anatase TiO2 (space group I4_1/amd), +0.8% (001) biaxial strain by PET-OMat-S (machine-learned potential) => mean lattice thermal conductivity at 300 K 6.045 W/(m K), lattice thermal conductivity across the c axis at 300 K 7.272 W/(m K), lattice thermal conductivity along the c axis at 300 K 3.591 W/(m K), mean lattice thermal conductivity at 300 K with a single isotope of each element 6.055 W/(m K); vs experimental value: TiO2 (I41/amd): thermal conductivity = 13.9 W/(m K) (film, 345 nm, in the basal plane, 295 K, beam-offset time-domain thermoreflectance), thermal conductivity = 4.3 W/(m K) (film, 345 nm, along c, 295 K, time-domain thermoreflectance); TiO2 (anatase, I41/amd): thermal conductivity = 5.7 W/(m K) (300 nm polycrystalline sputtered film, through-thickness, electrical conductivity below 3 S/m, pulsed light heating thermoreflectance)
Mg4SSe3 (space group Pm-3m), +1.6% uniaxial deformation along [110] by PET-OMAD-S (machine-learned potential) => mean lattice thermal conductivity at 300 K 7.591 W/(m K), mean lattice thermal conductivity at 300 K with a single isotope of each element 7.707 W/(m K)
RuPSe (space group P21/c) by PET-OMat-S (machine-learned potential) => mean lattice thermal conductivity at 300 K 24.12 W/(m K), mean lattice thermal conductivity at 300 K with a single isotope of each element 25.99 W/(m K)
InGaN2 (space group R-3m), external pressure of 6 GPa by DFT-r2SCAN => mean lattice thermal conductivity at 300 K 9.764 W/(m K), lattice thermal conductivity across the c axis at 300 K 8.922 W/(m K), lattice thermal conductivity along the c axis at 300 K 11.45 W/(m K), mean lattice thermal conductivity at 300 K with a single isotope of each element 9.793 W/(m K)